Computed values

Q: What does PBE0 give for Pa4CuTl11F32 (space group Cm, No. 8)?
A: The volume is 20.4 Å³ per atom.

Task: estimate the r2SCAN+rVV10 result for FeLa6Te8 (space group I-4, No. 82).
Answer: volume 30.4 Å³ per atom

Task: estimate the r²SCAN result for ordered Cs0.5Rb0.5Hf2Zr2N5 (space group Pm, No. 6).
Answer: volume 13.7 Å³ per atom

Q: What does OFR2 give for ZrSi2-type HfSi2?
A: The volume is 16.1 Å³ per atom.
In experiments on HfSi2 (Cmcm), the volume is 16.23 Å³/atom (diffraction).